* trigonal HfSSe (space group P3m1, trigonal), at 0.5 GPa: r2SCAN+D3(BJ) change in volume -1.618 %
* tetragonal SnHgK2Se4 (space group I-42m, tetragonal), (001) in-plane biaxial strain of -3%: HSE06 calculated smallest direct gap 2.390 eV, energy relative to the unstrained cell 7.910 meV/atom, mean in-plane stress, positive in tension -1.528 GPa
* orthorhombic Ga2SrSe2Te2 (space group Cccm, orthorhombic): PET-OMAD-S (machine-learned potential) lowest optical phonon at the zone centre (negative if imaginary) 36.28 cm⁻¹, mean lattice thermal conductivity at 300 K 1.249 W/(m K), mean lattice thermal conductivity at 300 K with a single isotope of each element 1.263 W/(m K)
* MnCo5Sb (space group P4/mmm): WC (remark: doubtful: the cells may be in different spin or electronic states, so their differences needn't come from the stated change) magnetic moment 0.0 μB per atom
* cubic BiSnCu4 (space group F-43m, cubic): PET-MAD-S 1.6 (machine-learned potential) formation energy 0.2 eV per atom
* monoclinic Zn2GeSiSb2As2 (space group C2, monoclinic): PBEsol shear modulus (Hill average) 33.82 GPa, Young's modulus (Hill average) 85.65 GPa, highest zone-centre vibration of the computed cell 351.0 cm⁻¹, energy of mixing from Zn2GeSiAs4 and Zn2GeSiSb4 in the I-4 structure 29.20 meV/atom, Poisson's ratio (Hill average) 0.266, longitudinal speed of sound in a polycrystal 4.490 km/s
* La2YFe3Si6 (space group C2/m): PBEsol formation energy -0.7 eV per atom
* monoclinic SnPb4Te5 (space group C2/m, monoclinic): HSE06 lattice constant a 15.22 Å, lattice constant b 4.583 Å, lattice constant c 11.24 Å, density 7.721 g/cm³, mean distance to the nearest neighbour 3.223 Å, β of the conventional cell 119.5 °
* tetragonal In3PAs2 (space group I-4m2, tetragonal): PBEsol+D3(BJ) volume 26 Å³ per atom
* trigonal GaYMgGe2 (space group P3m1, trigonal): LDA density of states within about 0.2 eV of the Fermi level 0.178 states/eV per atom
* tetragonal Cu2MgSiSe4 (space group I-42m, tetragonal): MACE-MPA-0 (machine-learned potential) volume 23 Å³ per atom; vs observed: Cu2MgSiSe4 (Pmn21): volume 21.98 Å³/atom (293 K, diffraction)
* tetragonal AlBN2 (space group P-4m2, tetragonal), (110) in-plane biaxial strain of -0.75%: TM volume 8 Å³ per atom
* PtZn2Al (space group P63/mmc): PET-OMat-S (machine-learned potential) lowest optical phonon at the zone centre (negative if imaginary) 48.72 cm⁻¹
* rhombohedral Cd3Mg2S5 (space group R3m, rhombohedral), (0001) in-plane biaxial strain of -0.75%: HSE06 calculated band gap 2.7 eV
* orthorhombic Cd2BeO3 (space group Imm2, orthorhombic), (001) in-plane biaxial strain of -2.4%: r²SCAN energy relative to the unstrained cell 5.376 meV/atom, mean in-plane stress, positive in tension -3.003 GPa
* orthorhombic TiPSe (space group Immm, orthorhombic), in the unit cell of ZrPSe: HSE06 calculated band gap 0.0 eV